Computed values

MEAM (force field) gives PtCu5 (P2/m) an atomic volume of 12.5 Å³ per atom.
DFT (r2SCAN) predicts that TiTa2Ge6 (C222) has an atomic volume of 15.9 Å³ per atom.
PET-OMat-S (machine-learned potential) gives Zr2RuPd (P4/mmm) an atomic volume of 18.2 Å³ per atom.
DFT (PBEsol) predicts that Ba2Sn2S5O (I4/mmm) has an atomic volume of 23.1 Å³ per atom.
Experimentally, RbPO3 (P21/c) has a volume of 16.50 Å³/atom (diffraction). MACE-MPA-0 (machine-learned potential) predicts that RbPO3 (P21/c) has an atomic volume of 17.7 Å³ per atom.
HSE03+SOC gives CaZrN2 (Imma) an atomic volume of 13.0 Å³ per atom.
PET-OMAD-S (machine-learned potential) gives IrGeSe (P21) an atomic volume of 17.7 Å³ per atom.
MACE-MPA-0 (machine-learned potential) predicts that Ge2SeO3 (P21) has an atomic volume of 18.7 Å³ per atom.